We ran WC on GaTaO4 (space group Cmmm) and found that its calculated energy band gap is 1.95 eV. Experimentally, GaTaO4 (P2/c) has a band gap of 4.61 eV (powder, diffuse reflectance). We ran HSEsol+SOC on TaRuSi (space group Cmcm) (on the lattice of TaCoSi) and found that its calculated energy band gap is 0.00 eV. In the lab, unstrained TaRuSi (oI36, Ima2) shows a band gap of 0 eV (a metal, no gap). When Cs2ScInTe4 (space group C2) is calculated with DD-RSH-CAM, the calculated energy band gap is 3.33 eV. When TlPbTeBr (space group R3m) (at the lattice parameters of TlPbTeCl) is calculated with rSCAN, the calculated energy band gap is 1.08 eV. We ran HSE06 on K2Tl3InBr6 (space group C2) (under biaxial strain of +1.5% in the (001) plane) and found that its calculated energy band gap is 3.21 eV. We ran HSE06 on Y2ScInN4 (space group Cmmm) and found that its calculated energy band gap is 1.92 eV. We ran LC-ωPBE on Ga2BP3 (space group Cmc2_1) (+1.5% strain along the [010] axis, no transverse cell relaxation) and found that its calculated energy band gap is 6.08 eV. When BiAlO3 (space group R-3) is calculated with revTPSS, the calculated energy band gap is 3.15 eV.